Simulation summary

Calculations on Fe2Mn (I4/mmm) (-4.5% uniaxial strain along [110]) with DFT (PBE) (remark: doubtful) yield a magnetic moment of 0.7 Bohr magnetons per atom.
Calculations on VNiSi (F-43m) (sheared by +3.38% between the [001] and [110] axes) with WC yield a DOS within ~0.2 eV of E_F of 1.313 states/eV per atom, an avg. Fermi velocity v_F of 1.438 10⁵ m/s, a spin polarization ratio near the Fermi energy of 78.39 % and a maximum atom-resolved spin moment of 0.693 μB.
Calculations on Sc2GaAl3N6 (C2/m) with DFT (PBE) yield an enthalpy of formation of -1.1 eV atom⁻¹.
With r2SCAN meta-GGA, we obtain for Li2ZnOSe (P4/mmm) a calculated electronic band gap of 0.7 eV.
Calculations on KRbMn2F6 (Fm-3m) ((001)-plane biaxial strain: +0.75%) with DFT (PBE) yield a maximum atom-resolved spin moment of 4.407 μB, a strain energy E_s of 0.448 meV atom⁻¹ and a mean in-plane normal stress in the tension-positive convention of 0.842 GPa.
Calculations on MoSSe (P-6m2) (under an applied pressure of 3 GPa) with B3LYP yield a calculated lowest direct bandgap of 1.857 eV.
With r2SCAN meta-GGA, we obtain for Ge3SnTe4 (P4/mmm) an atomic volume of 28 A^3/atom.
Calculations on MgZn5O6 (Cm) ((001)-plane biaxial strain: -3.6%) with SevenNet-0 (machine-learned potential) yield an atomic volume of 12 A^3/atom.
With PET-OMat-S (machine-learned potential), we obtain for In4Al2P3Sb3 (Cm) ((001)-plane biaxial strain: +3%, cell clamped out of plane) a strain energy E_s of 18.23 meV atom⁻¹ and a mean in-plane normal stress in the tension-positive convention of 3.130 GPa.
Calculations on Sc2InGaSe6 (R3) with DFT (PBE) yield a m_e* of 0.44 m_0.
With DFT (PBE), we obtain for Sc2GaAl (Cmmm) a unit-cell edge length a of 6.271 angstrom, a cell parameter along the b axis of 7.765 angstrom, a lattice constant c of 3.145 angstrom, a calculated density of 4.048 g cm⁻³, a mean NN distance of 2.949 angstrom and a smallest first-neighbour distance of gallium of 2.949 angstrom.
Calculations on a nanosheet of MoS2 with DFT (PBE) yield an enthalpy of formation of -1.0 eV atom⁻¹.
Calculations on Cu2WS2Se2 (P2) (under uniaxial strain of +3% in the [010] direction) with rev-vdW-DF2 yield an atomic volume of 23 A^3/atom.
With PET-OMAD-S+D3(BJ) (machine-learned potential), we obtain for defect chalcopyrite CdGa2Te4 (I-4) ((100)-plane biaxial strain: +2%) an atomic volume of 30 A^3/atom. When unstrained CdGa2Te4 (I-4) is measured, the volume is 31.32 Å³/atom (diffraction).
Calculations on FeLa2BiO6 (R-3) with MACE-MPA-0 (machine-learned potential) yield a Voigt–Reuss–Hill shear modulus of 33.83 GPa, an aggregate Young's modulus Y (VRH) of 90.57 GPa, a C11 of 190.5 GPa, a C12 of 92.89 GPa, a C13 of 46.15 GPa and a C33 of 125.5 GPa.
With PET-OMAD-S (machine-learned potential), we obtain for Si (Ia-3) an atomic volume of 18 A^3/atom. Experiment gives it a volume of 18.26 Å³/atom (diffraction).
With PBE+D3, we obtain for Na2Te3 (Cmce) (remark: doubtful: it relaxed to a cell whose proportions differ from the given one's by over 8%) a m_e* of 0.19 m_0.
With MACE-MPA-0 (machine-learned potential), we obtain for GaBP2 (R3m) (under uniaxial strain of +1% in the [0001] direction) (remark: without LO-TO splitting) a highest-frequency Γ mode without LO–TO splitting of 540 cm^-1.
Calculations on alpha-Li3N with HSE06@PBE yield a calculated lowest direct bandgap of 2.304 eV.
With rev-vdW-DF2, we obtain for α-MoTe2 (under uniaxial strain of +1.5% in the [11-20] direction) an atomic volume of 26 A^3/atom. In experiments on unstrained MoTe2 (P63/mmc), the volume is 24.96 Å³/atom (diffraction).
With DFT-LDA, we obtain for Mg2GeSiN4 (Pc) (+2% uniaxial strain along [100]) a harmonic average of the effective mass of holes over crystal directions of 1.614 m_0, a strain energy E_s of 3.579 meV atom⁻¹ and an applied uniaxial stress (σ > 0 for tension) of 5.399 GPa.
Calculations on spinel Ni3S4 (under uniaxial strain of +1.5% in the [111] direction) with r2SCAN meta-GGA yield a unit-cell edge length a of 9.410 angstrom, a calculated density of 4.853 g cm⁻³, a mean NN distance of 2.201 angstrom, a smallest first-neighbour distance of sulfur of 2.169 angstrom, a longest S bond length in the first coordination shell of 2.279 angstrom and an average lateral strain of -0.468 %. In experiments on unstrained Ni3S4 (Fd-3m), a = 9.489 Å (powder, X-ray diffractometer) and the density is 4.7 g/cm³.
With DFT (PBE), we obtain for W2MoReSe8 (P3m1) (at 6 GPa) a DOS within ~0.4 eV of E_F of 0.241 states/eV per atom and a maximum atom-resolved spin moment of 0.000 μB.
With HSE06 hybrid DFT, we obtain for wurtzite SiC a calculated lowest direct bandgap of 5.074 eV. As measured, SiC (3C, F-43m) has a smallest direct gap of 6.0 eV (298 K).